First-principles data

Al<sub>3</sub>Cu<sub>2</sub> (P-3m1, trigonal) was studied in DFT (r2SCAN), where its density of states N(E) averaged over approximately E<sub>F</sub> ± 0.2 eV equals 0.214 states/eV per atom, its Drude plasma energy ħω_p averaged over directions equals 6.188 eV, its intraband plasma frequency ω<sub>p</sub> (E ∥ ab) equals 6.380 eV, its c-axis Drude plasma frequency equals 5.787 eV, its direction-averaged ρλ equals 13.97 10⁻¹⁶ Ω m² and its basal-plane resistivity scaling figure of merit (ρ<sub>0λ</sub>) equals 13.35 10⁻¹⁶ Ω m².
Within HSE06+D3(BJ), Al<sub>3</sub>PAs<sub>2</sub> (P3m1, trigonal) (+2% biaxial strain in the (10-10) plane) is found to have a calculated E<sub>g</sub> (direct) of 2.694 eV.
Within PET-MAD-S 1.6 (machine-learned potential), CdGeN<sub>2</sub> (R-3m, rhombohedral) is found to have an E<sub>f</sub> of 0.3 eV per atom.
Within DFT (PBE), Al<sub>2</sub>BP<sub>3</sub> (I-4m2, tetragonal) is found to have a calculated E<sub>g</sub> (direct) of 0.997 eV.
rock-salt BaS (Fm-3m) (-1.6% biaxial strain in the (110) plane) was studied in CHGNet 0.3.0 (machine-learned potential), where its strain energy E<sub>s</sub> equals 2.787 meV per atom and its average in-plane normal stress (+ tensile, − compressive) equals -0.862 GPa.
cubic Li<sub>3</sub>Sb (+1% uniaxial strain along [111]) was studied in revTPSS, where its calculated E<sub>g</sub> (direct) equals 2.688 eV. When Li3Sb (Fm-3m) is measured, the smallest direct gap is 3.1 eV (film, optical).
WTaN (P3m1, trigonal) was studied in PET-MAD-S 1.6 (machine-learned potential) (remark: without LO-TO splitting), where its highest-frequency Γ mode without LO–TO splitting equals 552 cm⁻¹.
Within DFT (PBEsol), zinc-blende CdTe (remark: without LO-TO splitting) is found to have a highest-frequency Γ mode without LO–TO splitting of 143 cm⁻¹. In the lab, it shows a highest zone-centre phonon of 141 cm⁻¹ (Raman scattering).
cubic SrF<sub>2</sub> (Fm-3m, cubic) was studied in DFT (PBEsol), where its theoretical density equals 4.372 g/cc, its average nearest-neighbor distance equals 2.493 Å, its unit cell dimension a equals 5.757 Å and its average nearest-neighbor distance at the 8-coordinate Sr site equals 2.493 Å. When it is measured, the density is 4.24 g/cm³ (theoretical full density) and a = 5.8 Å (cubic, 300 K).
CaCl<sub>2</sub> (Fm-3m, cubic) was studied in rSCAN, where its CBM effective mass equals 0.78 m₀.
hexagonal TaB<sub>2</sub> (at 3 GPa) was studied in DFT (PBEsol), where its stiffness matrix element C13 equals 221.1 GPa, its stiffness matrix element C33 equals 502.6 GPa, its stiffness matrix element C44 equals 236.0 GPa, its ν<sub>H</sub> equals 0.226, its longitudinal sound velocity v<sub>l</sub> (polycrystalline) equals 7.089 km/s and its polycrystalline shear wave velocity equals 4.216 km/s.
Within DFT (LDA), NaKTe (P4/nmm, tetragonal) is found to have a calculated bandgap of 2.0 eV.
cubic perovskite ZnNaF<sub>3</sub> was studied in DFT (r2SCAN) (remark: doubtful), where its hole effective mass (harmonic mean over directions) equals 1.298 m₀.
Within DFT (r2SCAN), ZrN (P6<sub>3</sub>/mmc, hexagonal) is found to have a density of states N(E) averaged over approximately E<sub>F</sub> ± 0.2 eV of 0.262 states/eV per atom.
B2 CdSc (Pm-3m, cubic) was studied in PBE+rVV10L, where its atomic volume equals 22 A^3/atom.
Within DFT (PBEsol), ZnNaAs (P4/nmm, tetragonal) is found to have a G<sub>H</sub> of 23.19 GPa, a Young's modulus (Voigt–Reuss–Hill average) of 58.89 GPa, a stiffness matrix element C11 of 101.5 GPa, a stiffness matrix element C12 of 15.23 GPa, a stiffness matrix element C13 of 21.36 GPa and a stiffness matrix element C33 of 69.03 GPa.